Simulation summary

When Al2 Mn1 Ni1 (P4/mmm, tetragonal) (ε_biax = -1.5% in the (100) plane) is calculated with DFT (PBE), the net magnetization is 0.53 μB/atom. Measurements on unstrained Ni0.5Mn0.5Al (alloy, Pm-3m) find a saturation moment per atom of 0.385 μB (4 K, vibrating sample magnetometry). When V3Te4 (C2/m) is calculated with PW91, the net magnetization is 0.30 μB/atom. We ran DFT (PBEsol) on Fe3 Mn1 (P4/mmm, tetragonal) and found that its net magnetization is 1.81 μB/atom. When Ni5 Pd3 (I4/mmm, tetragonal) (ε_biax = +1% in the (001) plane) is calculated with DFT (PBE), the net magnetization is 0.59 μB/atom. We ran DFT (PBEsol) on Fe2 Re1 (P6_3/mmc, hexagonal) and found that its net magnetization is 0.68 μB/atom. We ran rSCAN on Fe5 Mn3 (Im-3m, cubic) and found that its net magnetization is 1.84 μB/atom. When Cu3 In1 Ni3 Sn1 (Pmm2, orthorhombic) (cell parameters taken from Ni3Au3InSn) is calculated with DFT (PBEsol), the net magnetization is 0.06 μB/atom. When As5 Cr6 P1 (R32, rhombohedral) is calculated with DFT (PBE), the net magnetization is 1.09 μB/atom. When Al1 Bi2 O6 Ru1 (P4/mmm, tetragonal) is calculated with DFT (PBE), the net magnetization is 0.10 μB/atom. When Al1 Sn2 V2 (Cmce, orthorhombic) is calculated with DFT (PBE), the net magnetization is 0.00 μB/atom. When an atomically thin sheet of Cl2 Ni1 (cell parameters taken from ZnCl2) is calculated with DFT (PBEsol), the net magnetization is 0.67 μB/atom. We ran vdW-DF-cx on RuMnCoSi (F-43m) and found that its net magnetization is 1.00 μB/atom. Experimentally, RuMnCoSi (alloy, Fm-3m) has a saturation moment per atom of 0.98 μB (3 K, vibrating sample magnetometry). When BiMnSnO5 (C2/m) is calculated with r2SCAN meta-GGA, the net magnetization is 0.25 μB/atom. When As1 Cd1 Tb1 (P-6m2, hexagonal) is calculated with DFT (PBEsol), the net magnetization is 1.95 μB/atom. When Al1 Co4 Mn3 (Im-3m, cubic) is calculated with r2SCAN meta-GGA, the net magnetization is 1.51 μB/atom. When Se4 Sn1 V1 (P2/m, monoclinic) (under uniaxial strain of +3.6% in the [001] direction) is calculated with PBE+D3(BJ), the net magnetization is 0.11 μB/atom. When Al1 F6 Fe1 Na1 (Imma, orthorhombic) is calculated with r2SCAN meta-GGA, the net magnetization is 0.00 μB/atom. When Bi2 I2 Mn1 P2 (R-3m, rhombohedral) (ε_biax = -0.5% in the (0001) plane) is calculated with rev-vdW-DF2, the net magnetization is 0.70 μB/atom. We ran r2SCAN meta-GGA on Ag6 Mn1 O5 (Cmcm, orthorhombic) and found that its net magnetization is 0.00 μB/atom. When Mn1 Re1 Sb2 Yb1 (P3m1, trigonal) is calculated with DFT (PBE) (remark: 4f moments left out), the net magnetization is 0.47 μB/atom. We ran DFT (PBEsol) on Mn2 Ni5 Pt1 (P4/mmm, tetragonal) (under uniaxial strain of -3% in the [100] direction) and found that its net magnetization is 1.15 μB/atom. We ran DFT-LDA on Co1 Ru3 (Imm2, orthorhombic) (under uniaxial strain of +3% in the [010] direction) and found that its net magnetization is 0.00 μB/atom. We ran DFT (PBE) on Fe2 Hf1 Mg1 Pt2 (Imm2, orthorhombic) and found that its net magnetization is 0.81 μB/atom. When O3 Pb1 V1 (P4mm, tetragonal) is calculated with r2SCAN+rVV10, the net magnetization is 0.20 μB/atom.